First-principles data

rhombohedral Cd5Hg2S7 (space group R3m, rhombohedral) / PET-OMat-S (machine-learned potential) / B0: 52 GPa
NaCl-type CsH / HSE06@PBE / calculated lowest direct bandgap: 3.161 eV; vs measured: band gap = 4.4 eV (at zero pressure)
wurtzite ZnO (space group P63mc, hexagonal) / WC (remark: without LO-TO splitting) / highest optical phonon frequency at Γ: 547 cm-1; vs measured: highest zone-centre phonon = 552 cm⁻¹ (the silent B1 mode, at 10 K, by inelastic neutron scattering, on a single crystal)
CuAu-ordered GaAs0.5P0.5 / RPBE / calculated band gap: 0.7 eV; vs measured: GaAs0.5P0.5 (alloy, F-43m): band gap = 2.05 eV
rhombohedral Cr2O3 (space group R-3c, rhombohedral) / PBE+U / largest single-site spin moment (m_max): 2.810 Bohr magnetons; vs measured: ordered moment = 2.8 μB (for Cr, 4.2 K)
Al2Se2Te (space group R-3m) / LDA / N(E) within ~0.2 eV of EF: 0.189 states/eV per atom
InAl5N6 (space group P3m1), at 20 GPa / LDA / calculated lowest direct bandgap: 1.594 eV
tetragonal PbZrO3 (space group P4mm, tetragonal) / PBE / volume per atom: 15 Å^3/atom; vs measured: PbZrO3 (Pbam): volume = 14.27 Å³/atom (100 K, diffraction)
monoclinic CuVP2O8 (space group P21/m, monoclinic) / PBE+U / volume per atom: 12 Å^3/atom
monoclinic ordered CuGa0.5Al0.5O2 (space group P2/m, monoclinic), at 2.5 GPa / PBE / conduction-band effective mass: 0.53 m₀
TaRu (space group P4/mmm), +3.6% uniaxial strain along [100] / PBEsol / calculated band gap: 0.0 eV
rhombohedral CaTiO3 (space group R3m, rhombohedral) / r2SCAN0 / calculated lowest direct bandgap: 5.677 eV; vs measured: CaTiO3 (orthorhombic perovskite, Pnma): smallest direct gap = 3.5 eV (Gamma-Gamma, approximate)
rhombohedral NbMo3 (space group R-3m, rhombohedral) / MACE-MPA-0 (machine-learned potential) / B0: 288 GPa
Na2Zn2SiSe (space group P4mm) / PBEsol (remark: without LO-TO splitting) / highest optical phonon frequency at Γ: 299 cm-1
aragonite-type SrCO3, on the lattice of CaCO3 / PBEsol+D3 / conduction-band effective mass: 1.05 m₀
monoclinic Ga2Al2SnO8 (space group C2/m, monoclinic) / vdW-DF2 / calculated lowest direct bandgap: 2.811 eV
B1 YAs, on the lattice of YP / PBE / mean nearest-neighbour (NN) spacing: 2.834 Å / avg. NN distance at the As site (6 neighbors): 2.834 Å
hexagonal Li2PbSi (space group P63/mmc, hexagonal), at 1 GPa / PBE / volume per atom: 22 Å^3/atom
hexagonal Sc2CuSnN4 (space group P-6m2, hexagonal) / PET-OMAD-S (machine-learned potential) / lowest ω_opt(Γ) (< 0 if imaginary): -163.2 cm-1
ScInO3 (space group P63/mmc), at 6 GPa / PET-OMat-S (machine-learned potential) / volume per atom: 13 Å^3/atom
Mo4S5SeTe2 (space group P3m1), -3% biaxial strain in the (0001) plane / LDA / calculated band gap: 0.0 eV
monoclinic TaAsO (space group P21/c, monoclinic) / SCAN / N(E) within ~0.4 eV of EF: 0.337 states/eV per atom
trigonal ordered Mg0.25Zn0.75O (space group P3m1, trigonal) / r2SCAN / volume per atom: 12 Å^3/atom
half-Heusler LuNiBi / MACE-MPA-0 (machine-learned potential) / B0: 95 GPa
L10 NiPd (space group P4/mmm) / LAK / N(E) within ~0.2 eV of EF: 1.120 states/eV per atom / mean Fermi speed: 3.397 10⁵ m/s / electron spin polarization in an energy window around EF: -78.80 % / largest single-site spin moment (m_max): 1.047 Bohr magnetons
orthorhombic VNCl (space group Cmmm, orthorhombic), at 6 GPa / PBE / lattice parameter a: 6.274 Å / cell parameter along the b axis: 8.558 Å / c: 2.955 Å / D_calc: 4.203 g/cm³ / mean nearest-neighbour (NN) spacing: 2.042 Å / minimum first-shell coordination distance d_min of N: 1.863 Å
rutile HfO2 / LDA (VWN) / calculated band gap: 3.8 eV; vs measured: HfO2 (amorphous): band gap = 5.7 eV (electron energy loss spectroscopy)
BaSrHf2O6 (space group Pmm2), +3% biaxial strain in the (100) plane / PBE / calculated band gap: 3.7 eV
theta-Al2Cu (space group I4/mcm, tetragonal) / PBE+D3(BJ) / calculated band gap: 0.0 eV; vs measured: band gap = 0 eV (Al2Cu type, a metal, no gap)
tetragonal TaMo2 (space group I4/mmm, tetragonal) / rSCAN / N(E) within ~0.2 eV of EF: 0.405 states/eV per atom / mean Fermi speed: 8.143 10⁵ m/s
alpha-GeS / r2SCAN / conduction-band effective mass: 0.32 m₀
trigonal TaSiC2 (space group P3m1, trigonal), P3m1 order with 38% unlike pairs / PBE / heat of formation: 0.0 eV atom⁻¹